First-principles data

Crystal  Symmetry  System  Method  Result  experiment
MnCl4  P2/c  -  r2SCAN+rVV10  atomic volume 22.7 Å³/atom  -
TlMoBr4  C2  -  rev-vdW-DF2  theoretical band gap E_g 0.64 eV  -
K2PdBr5  P4/mmm  -  r2SCAN+rVV10  formation energy from the elements -1.18 eV atom⁻¹  -
BiCl3  P-1  -  r2SCAN+D4  atomic volume 28.6 Å³/atom  BiCl3 (Pna21): volume = 27.58 Å³/atom (diffraction)
Pt2GaI7  I4_1  compare: mixture  RPBE against the same mixture  RPBE formation energy with respect to the mixture of competing phases 62 meV atom⁻¹  -
KBF4  R3m  -  r²SCAN  mass density 2.50 g/cm^3  KBF4 (orthorhombic, Pnma): density = 2.498 g/cm³ (293 K)
Mn2CoGa  R-3m  -  r²SCAN  formation energy from the elements -0.16 eV atom⁻¹  -
NaMnFeF6  P4_2nm  -  r2SCAN+U  mass density 3.58 g/cm^3  -